Calculated properties

B2 CoAl [Pm-3m] by DFT-PBEsol => λ 0.063, 300 K electron mean free path 63.94 nm
cubic ScMg [Pm-3m], fixed ScAg cell by DFT-PBEsol => λ 0.372, 300 K electron mean free path 3.530 nm
trigonal Hf2TiCN2 [P3m1] by DFT-PBEsol (remark: doubtful: the k-mesh, or the interpolation on it, may be too coarse) => λ 0.557
B2 ScAg [Pm-3m] by DFT-r2SCAN => λ 0.380, 300 K electron mean free path 5.446 nm
tetragonal Zr2Ni [I4/mcm], uniaxial strain ε = +2.4% along [100] by DFT-PBEsol => λ 0.739, 300 K electron mean free path 2.106 nm
rock salt InTe, pressure: 6 GPa by DFT-PBEsol => λ 0.460, 300 K electron mean free path 10.44 nm; vs experiment: InTe (cubic rocksalt, Fm-3m) at ambient pressure: electron–phonon coupling constant = 0.63 (by McMillan's formula, specific heat with McMillan formula)
Au by DFT-PBEsol => λ 0.166, 300 K electron mean free path 35.99 nm; vs experiment: electron–phonon coupling constant = 0.13 (femtosecond pump-probe reflectivity)
cubic Ru3Mo [Pm-3m] by DFT-PBEsol => λ 0.748, 300 K electron mean free path 6.874 nm
3R-CaSi2 [R-3m], uniaxial strain ε = -2.4% along [11-20] by DFT-PBEsol (remark: doubtful: the k-mesh, or the interpolation on it, may be too coarse) => λ 0.159
C15 CaNi2 [Fd-3m] by DFT-PBEsol => λ 0.204, 300 K electron mean free path 6.315 nm
rock salt ScAs by DFT-r2SCAN => λ 0.099, 300 K electron mean free path 31.24 nm
FeSi-type PtAl, pressure: 6 GPa by DFT-PBEsol => λ 0.146, 300 K electron mean free path 19.78 nm